an optimally tuned hybrid with spin-orbit coupling predicts that TlTaF6 (thallium tantalum fluoride) [R-3] has a calculated bandgap energy of 8.51 eV.

HSE06 hybrid DFT gives NbIO6 [P312] a calculated bandgap energy of 3.03 eV.

r2SCAN meta-GGA gives CaYPd2 [P1] a calculated bandgap energy of 0.00 eV.

DFT (PBEsol) gives PrNiGe (praseodymium nickel germanide) [P4/nmm] (remark: 4f levels left out) a calculated bandgap energy of 0.00 eV.

GW (G0W0 from r2SCAN) gives CaSbO2I [Cmcm] (start: r²SCAN) a calculated bandgap energy of 4.30 eV.

HSE06 hybrid DFT gives CuGaI4 (copper gallium iodide) [I-4] a calculated bandgap energy of 2.76 eV.

DFT (PBE) predicts that intermetallic BaGa [Cmcm] has a calculated bandgap energy of 0.00 eV.

HSE06 hybrid DFT predicts that Rb2CF6 [P-4] has a calculated bandgap energy of 6.87 eV.

r2SCAN meta-GGA gives CoPt3Sb8 [R-3] a calculated bandgap energy of 0.00 eV.

DD-r2SCANH with spin-orbit coupling gives GaSbO4 (gallium antimonate) [P-42_1m] a calculated bandgap energy of 3.68 eV.

r2SCAN+rVV10 predicts that PbHfO4 [Cmmm] has a calculated bandgap energy of 1.51 eV.

DD-r2SCANH with spin-orbit coupling gives CdI2-type germanium(II) iodide [P-3m1] a calculated bandgap energy of 2.75 eV. Experimentally, GeI2 (P-3m1) has a band gap of 2.59 eV (optical measurement).

r2SCAN meta-GGA gives 2H-CuScO2 [P63/mmc] a calculated bandgap energy of 2.57 eV. In the lab, CuScO2 (phase not stated) shows an optical gap of 3.3 eV.

r2SCAN+rVV10 gives Pt4H [Pm-3m] a calculated bandgap energy of 0.00 eV.

HSE06 hybrid DFT gives Lu2O2ICl [P4mm] a calculated bandgap energy of 4.13 eV.

DD-r2SCANH with spin-orbit coupling predicts that RbGa(HPO3)2 [P-3m1] has a calculated bandgap energy of 8.64 eV.

HSE06 hybrid DFT predicts that beta-silver tetraiodocadmate [I-4] has a calculated bandgap energy of 2.86 eV.

HSE06 hybrid DFT gives Ce2ThO6 [I4/mmm] a calculated bandgap energy of 3.47 eV.

HSE06 hybrid DFT gives rock-salt baria [Fm-3m] a calculated bandgap energy of 3.32 eV. Experimentally, BaO (Fm-3m) has a band gap of 3.98 eV (NaCl structure, 2 K, direct, at X).

DFT (PBE) predicts that intermetallic Y2Co [I4/mcm] has a calculated bandgap energy of 0.00 eV.

BEEF-vdW predicts that YCu2TlP2 [P-3m1] has a calculated bandgap energy of 0.00 eV.

HSE06 hybrid DFT predicts that GeClF3 [R3m] has a calculated bandgap energy of 6.33 eV.

HSE06 hybrid DFT gives RbScS2 (rubidium scandium sulfide) [R-3m] a calculated bandgap energy of 2.77 eV.

r2SCAN meta-GGA gives LiPdH (lithium palladium hydride) [P4/mmm] a calculated bandgap energy of 0.00 eV.

GW (G0W0 from r2SCAN) gives MgI (magnesium monoiodide) [P-3m1] (start: r²SCAN) a calculated bandgap energy of 2.12 eV.

HSE06+D3 predicts that Tl2Cu2GeS4 [Ccce] has a calculated bandgap energy of 1.54 eV.

r2SCAN+rVV10 gives PbCd2TiO6 (lead cadmium titanium oxide) [R3] a calculated bandgap energy of 1.52 eV.

HSE06 hybrid DFT gives Sc4O5S [P-3m1] a calculated bandgap energy of 3.20 eV.

an optimally tuned hybrid with spin-orbit coupling gives CsBr2F [P-6m2] a calculated bandgap energy of 5.25 eV.

HSE06 hybrid DFT predicts that Ba2CuO2I [R-3m] has a calculated bandgap energy of 3.70 eV.

HSE06 hybrid DFT predicts that TlAsSe2 [P21] has a calculated bandgap energy of 1.88 eV.

r2SCAN meta-GGA predicts that intermetallic Ca5Pd2Pb [I4/mcm] has a calculated bandgap energy of 0.00 eV.